Simulation summary

r2SCAN predicts that orthorhombic Na$_2$Mg$_2$AlP$_3$O$_{12}$ (space group Ibca) has a ρ of 3.43 g/cm³ and an atomisation energy per atom of 5.39 eV/atom.
r2SCAN predicts that orthorhombic BeHoB$_4$ (space group Cmmm) has a 300 K resistivity of 8-nm-wide square nanowires calculated with the r²SCAN functional of 15.9 uOhm cm.
r2SCAN predicts that Hf3Al3C5 (space group P63/mmc) has a ρ of 8.61 g/cm³, an energy relative to the most stable decomposition products of -4 meV per atom, an atomisation energy per atom of 6.92 eV/atom and a total density of states (TDOS) at E$_F$ of 0.07 per eV per atom.
r2SCAN gives tetragonal CeCmO$_4$ (space group I4$_1$/amd) an enthalpy of formation of -3.36 eV/atom.
HSEsol predicts that AlGe2Si2As (space group P3m1) has a calculated electronic band gap of 0.89 eV.
r2SCAN gives V6O13 (space group Fmmm) a shear modulus G of 69 GPa and a Young's modulus of 184 GPa.
r2SCAN+rVV10 gives tetragonal Al$_2$Te$_5$ (space group I4/m) a calculated electronic band gap of 1.47 eV.
r2SCAN gives orthorhombic HfSrF$_6$ (space group Cmme) (ISPIN = 1) a V/N of 13.6 Å3/atom. In experiments on HfSrF6 (P21/c), the volume is 15.94 Å³/atom (293 K, diffraction).
r2SCAN+rVV10 predicts that olivine-type ZnLi$_2$Br$_4$ has a ρ of 3.54 g/cm³, an energy relative to the most stable decomposition products of 19 meV per atom and an atomisation energy per atom of 2.96 eV/atom.
r2SCAN with independent particles and PBE0's gap gives Ra2LuTaO6 (space group Fm-3m) (gap: own, wavelength: 266, thickness: 500) a polarization-dependent absorption edge shift of 0.00 eV, an abs. coeff. (266 nm) of 0.00 per μm, a maximum theoretical power conversion efficiency (PCE) of a solar absorber layer 500 nm thick of 0.0 %, an ε$_∞$ (IPA) of 3.96 and a V$_d$ of 48.6.
r2SCAN with independent particles and HSE06's gap, at long wavelengths predicts that triclinic Mo$_2$Hg$_2$O$_7$ (space group P$\bar{1}$) has a Δn(ω→0) in the IPA of 0.386 and an independent-particle refractive index in the long-wavelength limit of 2.38.
Boltzmann equation in the hybrid HSE06 predicts that Ta2TeO8 (space group P21/c) (temperature: 300) has a mean phonon thermal conductivity at 300 K from Boltzmann transport with the HSE06 hybrid functional of 12.75 W/mK, a smallest principal value of the lattice thermal conductivity tensor at 300 K (HSE06) of 8.20 W/mK, a HSE06 Boltzmann-transport lattice thermal conductivity anisotropy (highest/lowest direction) at 300 K of 2.05, an average phonon linewidth-to-frequency ratio at 300 K from the Boltzmann transport equation with HSE06 of 1.38 % and a coherence (tunnelling) conductivity normalised to total κ$_L$ at 300 K (HSE06 + BTE) of 3.84 %.
r2SCAN gives B3 BeTe a V/N of 22.8 Å3/atom.
Boltzmann equation in r2SCAN+rVV10 predicts that triclinic CrSiS$_3$ (space group P$\bar{1}$) (remark: without scattering by spins) has a κ$_{ph}$ anisotropy ratio (max/min, 300 K, r2SCAN-BTE) of 2.78, a lattice thermal conductivity along the least conductive direction at 300 K (BTE, r2SCAN) of 1.38 W/mK and a mean phonon thermal conductivity κ$_{ph}$ at 300 K calculated using r2SCAN with van der Waals corrections of 2.9 W/mK.
phonons alone in PBEsol, with the spins held in order, at 300 K gives tetragonal NiCo$_2$ (space group I4/mmm) an electron-phonon resistivity ρ$_e$-ph at T = 300 K of 2.13 uOhm cm and an electron MFP for e-ph scattering ℓ$_e$-ph(300 K) of 66.6 nm.
HSE06+D3 predicts that tetragonal ZnCu$_2$SiTe$_4$ (space group I$\bar{4}$2m) (remark: without LO-TO splitting) has a highest optical phonon frequency at Γ of 384 cm⁻¹.
r2SCAN gives the (10$\bar{1}$0) face of hexagonal SnGaNaP$_2$ (space group P6$_3$mc) a surface energy per unit area of 0.83 J/m².
Boltzmann equation in PET-OMat, on a structure that the potential relaxed and DFT didn't gives tetragonal PtNd$_2$BaO$_5$ (space group P4/mbm) (temperature: 300) a relative coherence contribution to the lattice thermal conductivity at 300 K (BTE, machine-learned potential) of 19.20 %, a four-phonon scattering fraction for heat-carrying phonons at 300 K (BTE, MLIP) of 12.1 %, a phonon mean free path at 50% cumulative lattice thermal conductivity at 300 K (BTE, machine-learning potential) of 5.5 nm, an aa component of the lattice thermal conductivity tensor at 300 K (phonon Boltzmann equation, ML interatomic potential) of 2.09 W/mK, a phononic thermal conductivity κ$_{ph}$ parallel to the crystallographic b axis at 300 K from the BTE with a machine learning potential (MLP) of 2.09 W/mK and a lattice thermal conductivity along the c axis at 300 K (BTE, MLIP) of 2.64 W/mK.
r2SCAN predicts that the (10$\bar{1}$) face of monoclinic WTiO$_4$ (space group P2$_1$/m) has a surface energy per unit area of 0.60 J/m².
r2SCAN+rVV10 predicts that ThNi2Sn2 (space group P4/nmm) has a net spin moment of 0.00 μB/atom.
r2SCAN+rVV10 predicts that Zr2Co2SnTe (space group Pmc21) (remark: the magnetic order is undecided) has a maximum on-site magnetic moment of 1.03 μB, a μ_0M_s of 0.00 T, a modulus of the electron spin polarization P(E$_F$) of 0.00 % and a magnetic energy difference ΔE = E$_{other}$ − E$_{FM}$ (lowest-energy other order) of -1 meV per magnetic atom.
HSE06 without spin-orbit coupling, at 300 K gives monoclinic LiMg2Sc2AsS4 (space group C2/m, No. 12) (carriers: holes) a density of states effective mass of holes m$_{dh}$ from HSE06 neglecting spin-orbit interaction of 0.86 m_0.
G0W0@r2SCAN predicts that ε-TaN (space group P$\bar{6}$2m) has an excited-electron lifetime at 2 eV from one-shot GW of 16.3 fs, an inelastic mean free path of electrons at 2 eV from one-shot GW of 5.9 nm, an inelastic mean free path of electrons at 5 eV from one-shot GW of 1.2 nm, a G0W0 quasiparticle lifetime of holes 2 eV below the Fermi level of 19.3 fs and an inelastic mean free path (IMFP) of 2 eV holes from G₀W₀ of 5.9 nm.
r2SCAN+DMFT at 600 K with a fixed double counting gives cubic Co$_{24}$Ta$_5$ (space group I$\bar{4}$3m) (double counting: fixed, bands: r2scan, kelvin: 600) a sensitivity of the electrical resistivity to a factor-of-ten decrease in the assumed scattering rate of 9 % and a paramagnetic DMFT electronic thermal conductivity at 600 K of 13.9 W/mK.